When Mg$_3$Zn$_3$S$_2$Se$_4$ in Cm is calculated with PET-MAD-S 1.6 (machine-learned potential), the volume is 23 Å3/atom.
We ran GAM on Ti$_3$NbPdPt in I4/mmm and found that its computed VBM–CBM gap is 0.0 eV.
When PtPd$_2$Ga in P4/mmm is calculated with r²SCAN-L, the electronic density of states near the Fermi level (within about 0.2 eV) is 0.890 states/eV per atom and the mean Fermi speed is 3.260 10⁵ m/s.
When ZrTi$_2$CuN in P4/mmm is calculated with r2SCAN, the a is 4.077 Å, the c-axis length is 4.403 Å, the density is 6.001 g/cm³ and the average distance from each atom to its closest neighbor is 2.240 Å.
When MnRuNiAl in F$\bar{4}$3m (+0.75% uniaxial strain along [001]) is calculated with SCAN+rVV10, the electronic density of states near the Fermi level (within about 0.2 eV) is 0.477 states/eV per atom, the mean Fermi speed is 1.719 10⁵ m/s, the spin polarization around the Fermi energy is 82.85 %, the maximum local spin moment is 3.418 μ_B, the total energy per atom referenced to zero strain is 0.433 meV per atom and the axial stress under uniaxial loading (tensile positive) is 1.721 GPa.
We ran r2SCAN on BeCdZn2Te4 in P-4m2 and found that its direction-averaged hole mass m$_h$ (harmonic mean) is 0.265 m_0.
We ran LDA (VWN) on MgZr$_2$C in R$\bar{3}$m (on the lattice of MgTi2C) and found that its electronic density of states near the Fermi level (within about 0.2 eV) is 0.372 states/eV per atom and its mean Fermi speed is 3.384 10⁵ m/s.
We ran HSE06 on FeCo2PdN in P4/mmm (+3.38% shear strain between [110] and [001]) and found that its electronic density of states near the Fermi level (within about 0.2 eV) is 0.241 states/eV per atom, its spin polarization around the Fermi energy is -70.38 %, its maximum local spin moment is 3.287 μ_B, its total energy per atom referenced to zero strain is 2.889 meV per atom and its shearing stress (τ) is 2.228 GPa.
We ran PBEsol on InGa3Al2P6 in P3m1 and found that its volume is 21 Å3/atom.
We ran SevenNet-l3i5 (machine-learned potential) on Fe3Ge in Pm-3m (+1.6% biaxial strain in the (001) plane) (remark: without LO-TO splitting) and found that its ω$_{max}$(Γ) is 201 cm^-1.
We ran HSE06 on ordered Ti$_{0.5}$Zr$_{0.5}$TaSi in I4mm and found that its volume is 17 Å3/atom.
When RaBaSrSe3 in C2/m is calculated with r2SCAN, the formation enthalpy is -2.3 eV atom⁻¹.
When KBe$_4$As$_3$ in P4/mmm is calculated with MACE-MPA-0+D3(BJ) (machine-learned potential) (remark: without LO-TO splitting), the ω$_{max}$(Γ) is 540 cm^-1.
We ran r2SCAN on MoSi$_2$C$_3$ in P6$_3$mc and found that its volume is 11 Å3/atom.
We ran PBEsol on CuNb5 in Cmmm and found that its bulk modulus B$_0$ is 181 GPa.
We ran HSE06 on LiAgB$_2$S$_4$ in I$\bar{4}$ and found that its formation enthalpy is -0.6 eV atom⁻¹.
When Ga2AlPAs2 in P3m1 is calculated with PBEsol, the volume is 22 Å3/atom.
We ran PBEsol+DMFT on rock-salt NbC (+5.4% shear strain between [110] and [001]) and found that its maximum long-time d-shell magnetic moment in the paramagnetic phase is 0.015 μ_B, its largest instantaneous d-shell moment m$_{inst}$ is 1.654 μ_B and its mass enhancement m*/m is 1.057.
When ScAgPb in F$\bar{4}$3m is calculated with PET-MAD-S 1.6 (machine-learned potential), the bulk modulus B$_0$ is 69 GPa.
We ran PBEsol on Ti2S in P63/mmc and found that its volume is 16 Å3/atom. In experiments on Ti2S (Pnnm), the volume is 14.72 Å³/atom (diffraction).
When BaCuAuF$_6$ in C2 is calculated with r2SCAN, the formation enthalpy is -2.3 eV atom⁻¹.
We ran PBEsol on ordered Ba$_{0.5}$Sr$_{0.5}$Al$_{1.5}$Ga$_{0.5}$O$_4$ in P3 and found that its volume is 14 Å3/atom.
When LaZn in Imma is calculated with HSE06, the electronic density of states near the Fermi level (within about 0.2 eV) is 0.730 states/eV per atom and the mean Fermi speed is 4.150 10⁵ m/s.
We ran PBEsol+D3 on Ga3P2As in C222 (remark: doubtful: it includes the strain energy of another functional's geometry) and found that its formation enthalpy is -0.4 eV atom⁻¹.
We ran r²SCAN+rVV10 on AgScMnCl6 in P312 and found that its direction-averaged hole mass m$_h$ (harmonic mean) is 1.157 m_0 and its maximum local spin moment is 4.540 μ_B.
When Zn$_2$Cu in P4/nmm (-2.4% biaxial strain in the (001) plane) is calculated with HISS, the electronic density of states near the Fermi level (within about 0.2 eV) is 0.170 states/eV per atom, the total energy per atom referenced to zero strain is 2.173 meV per atom and the mean in-plane stress (negative in compression) is -1.813 GPa.
We ran r2SCAN on Hg$_3$Zn$_4$Se$_7$ in R3 (remark: without LO-TO splitting) and found that its ω$_{max}$(Γ) is 211 cm^-1.
We ran PBEsol+U on Mg2CdHgSe4 in I-42m and found that its computed VBM–CBM gap is 0.9 eV.
We ran PBEsol on BaMnSO in P21/m (on the lattice of BaCoSO) (remark: doubtful: two programs disagree under PBEsol) and found that its maximum local spin moment is 3.330 μ_B.
When NbNiGe in I4/mmm is calculated with MACE-MPA-0 (machine-learned potential), the volume is 14 Å3/atom.
We ran PBEsol on ordered Na$_{0.5}$Li$_{2.5}$H$_2$At in C222 (remark: doubtful: two programs disagree under PBEsol) and found that its static relative permittivity is 22.
When ZrTiPt in P4/nmm is calculated with AM05, the volume is 17 Å3/atom.